Computed values

PET-OMAD-S+D3(BJ) (machine-learned potential) gives monoclinic RbNa2SbSeS3 in No. 8 (remark: without LO-TO splitting) a highest optical phonon frequency at Γ of 375 cm^-1.
DFT-LDA gives cubic RhPtSi in No. 216 (remark: without LO-TO splitting) a highest optical phonon frequency at Γ of 369 cm^-1.
MACE-MPA-0 (machine-learned potential) gives PdNi2Sn4 in R-3m (at 4 GPa) (remark: without LO-TO splitting) a highest optical phonon frequency at Γ of 211 cm^-1.
HSE gives monoclinic NaLi3Sr2O4 in No. 8 (remark: doubtful: it includes the strain energy of another functional's geometry) a formation energy referenced to the P-3m1 phases of Na2SrO2 and Li2SrO2 of 21.84 meV atom⁻¹.
optB86b-vdW gives orthorhombic V5Ga in No. 65 a mean density of states in a window of roughly ±0.2 eV centred on EF of 1.037 states/eV per atom.
r²SCAN gives tetragonal Ta2VMo3 in No. 123 a ρ(300 K) of 6 μΩ-cm.
GGA-PBEsol predicts that trigonal MgZn5O6 in No. 164 (pressure: 3 GPa) has a static k value of 21.
vdW-DF2 predicts that rhombohedral MgCd2Zn2Te5 in No. 160 has a computed band gap of 0.7 eV.
HSE gives tetragonal Co2B (dicobalt boride) in No. 140 a V/N of 9 Å³ per atom. In the lab, Co2B (I4/mcm) shows a volume of 8.85 Å³/atom (diffraction).
r²SCAN gives tetragonal CaIrCuSi2 in No. 119 a ρ(300 K) of 14 μΩ-cm.
PBEsol+D3 gives rhombohedral K2PbGeBr6 in No. 146 a hole conductivity effective mass (directional harmonic mean) of 0.341 m₀.
r²SCAN predicts that rhombohedral Sn3MgSSe3 in No. 160 has a mean density of states in a window of roughly ±0.2 eV centred on EF of 0.025 states/eV per atom.